Zr2HfTaC2N2 (C2/m); HSE12s; calculated E_gap 0.00 eV
Li2O (Pnma); r²SCAN; calculated E_gap 6.74 eV [measured: Li2O (Fm-3m): band gap = 8.0 eV]
Co (Fm-3m); MACE-MPA-0 (machine-learned potential); incompressibility 206 GPa [measured: bulk modulus = 187 GPa (fcc)]
Mg2CdZnS4 (P3m1), +1.2% biaxial strain in the (0001) plane; HSE06; relative change in the (0001) interplanar spacing -0.956 %
ε-Bi2O3, +1% strain applied along the [100] axis; HSE06; calculated lowest direct band-gap energy E_dir 3.262 eV; median optical transition energy 7.059 eV [measured: unstrained Bi2O3 (β, tetragonal, P-421c): band gap = 2.58 eV]
wolframite-type FeNbO4, (001) plane strained biaxially by -1%; r²SCAN (remark: doubtful); me* 3.73 m0
CdGa3 (Cmmm), +1% strain applied along the [010] axis; r²SCAN; d_max from Ga to its first coordination shell 3.124 angstrom; mean transverse normal strain -0.431 %
PdIn3Bi3 (I4mm); GGA-PBEsol; V/N 25.5 Å³ per atom
K2YBiS4 (P2/m); mBJ; calculated E_gap 2.80 eV
C7H8N4S (P2_1); r²SCAN+D3(BJ); formation energy per atom -0.06 eV/atom
B3Al5As3Bi5 (R3m); WC; DOS near EF (about ±0.4 eV) 0.122 states/eV per atom
SnSi7C3Ge5 (R3m), under +0.75% shear between [1-100] and [11-20]; PET-OMat-S (machine-learned potential); E_strained − E_unstrained 0.144 meV/atom; tangential stress 0.363 GPa
NpOs2 (Fd-3m); GGA-PBEsol; V/N 17.2 Å³ per atom [measured: volume = 17.78 Å³/atom (diffraction)]
Ta7Mo (P4/mmm), (001) plane strained biaxially by +2%; GGA-PBEsol (remark: doubtful); E_strained − E_unstrained 10.49 meV/atom
C12Cl8N4S2 (C2/m); HSE06+D3(BJ); calculated E_gap 0.97 eV
SnGe3C6 (I-4m2); GFN1-xTB (tight binding); lowest zone-center optical phonon frequency (negative if imaginary) 96.47 cm^-1